{"formula": "rhombohedral Si₂O₁₃S₃", "sg": "R3̄c, no. 167", "xc": "r²SCAN", "calculated minimum direct band gap [eV]": 6.51}
{"formula": "tetragonal AlGaTe₅", "sg": "I4̄, no. 82", "xc": "r2SCAN+rVV10", "calculated minimum direct band gap [eV]": 1.61}
{"formula": "monoclinic CaKGeS₃", "sg": "Cm, no. 8", "xc": "HSE", "calculated minimum direct band gap [eV]": 3.54}
{"formula": "trigonal Mg₅Cu₄S₇", "sg": "P3̄m1, no. 164", "xc": "HSE", "calculated minimum direct band gap [eV]": 1.71}
{"formula": "tetragonal SnZnTl₂Se₄", "sg": "I4̄2m, no. 121", "xc": "HSEsol", "calculated minimum direct band gap [eV]": 0.83, "crystallographic density D_x [g/cc]": 7.16, "energy relative to competing phases [meV/atom]": -1}
{"formula": "Pr2WN4", "sg": "Fd-3m", "xc": "HSE", "remark": "4f levels left out", "calculated minimum direct band gap [eV]": 1.17}
{"formula": "tetragonal Cu₄O₃", "sg": "I4₁/amd, no. 141", "expt.": "Cu4O3 (paramelaconite, I41/amd): smallest direct gap 1.37 eV (film, 300 K, UV-Vis-NIR transmission and reflectance)", "xc": "r²SCAN", "calculated minimum direct band gap [eV]": 0.72}
{"formula": "tetragonal MoNaSi₂O₆", "sg": "I4₁/acd, no. 142", "xc": "r²SCAN", "calculated minimum direct band gap [eV]": 2.15}
{"formula": "monoclinic Ge₅As₂Te", "sg": "C2/m, no. 12", "xc": "HSE", "calculated minimum direct band gap [eV]": 0.45, "calculated band-gap energy (incl. SOC) [eV]": 0.16}
{"formula": "monoclinic Sr₃Ga₂O₇H₂", "sg": "C2/m, no. 12", "case": "ISPIN = 1", "xc": "r2SCAN+rVV10", "calculated minimum direct band gap [eV]": 3.51}
{"formula": "trigonal BC₄N", "sg": "P3m1, no. 156", "xc": "r2SCANh", "calculated minimum direct band gap [eV]": 5.31, "energy relative to competing phases [meV/atom]": 197}
{"formula": "orthorhombic Ti₂Na₂O₅", "sg": "Fdd2, no. 43", "xc": "r2SCAN+U", "calculated minimum direct band gap [eV]": 4.67}
{"formula": "Ba2HfSnO6", "sg": "Fm-3m", "xc": "r2SCANh", "calculated minimum direct band gap [eV]": 5.85, "crystallographic density D_x [g/cc]": 7.80, "energy relative to competing phases [meV/atom]": -8}
{"formula": "hexagonal BiSnRb", "sg": "P6₃mc, no. 186", "xc": "HSE", "calculated minimum direct band gap [eV]": 0.29, "crystallographic density D_x [g/cc]": 5.54, "energy relative to competing phases [meV/atom]": -15}
{"formula": "ScPdP", "sg": "F-43m", "xc": "HSE", "calculated minimum direct band gap [eV]": 1.46}
{"formula": "tetragonal MgPb₂F₆", "sg": "P4₂/mnm, no. 136", "xc": "HSE", "calculated minimum direct band gap [eV]": 5.51, "crystallographic density D_x [g/cc]": 6.02, "energy relative to competing phases [meV/atom]": 70}
{"formula": "CsTl4F5", "sg": "R-3m", "xc": "HSE", "calculated minimum direct band gap [eV]": 3.49}
{"formula": "trigonal PtBaTeO₆", "sg": "P312, no. 149", "xc": "HSE", "calculated minimum direct band gap [eV]": 3.96}
{"formula": "rhombohedral AlErN₂", "sg": "R3̄m, no. 166", "xc": "r²SCAN", "remark": "4f levels left out", "calculated minimum direct band gap [eV]": 2.63}
{"formula": "spinel MgIn2O4", "sg": "Fd-3m", "xc": "HSE", "calculated minimum direct band gap [eV]": 3.54}
{"formula": "antimonselite (Sb₂Se₃)", "expt.": "smallest direct gap 1.17 eV (orthorhombic, 298 K)", "xc": "HSE", "calculated minimum direct band gap [eV]": 1.46}
{"formula": "monoclinic NaLiB₂F₈", "sg": "C2/m, no. 12", "xc": "r2SCAN0", "calculated minimum direct band gap [eV]": 12.05, "crystallographic density D_x [g/cc]": 2.55, "energy relative to competing phases [meV/atom]": 1}
{"formula": "rhombohedral SnLiCl₃", "sg": "R3c, no. 161", "xc": "HSEsol", "calculated minimum direct band gap [eV]": 4.58, "crystallographic density D_x [g/cc]": 3.15, "energy relative to competing phases [meV/atom]": 10}
{"formula": "orthorhombic Fe₂SrBaO₅", "sg": "I222, no. 23", "xc": "r2SCAN+rVV10", "calculated minimum direct band gap [eV]": 1.82}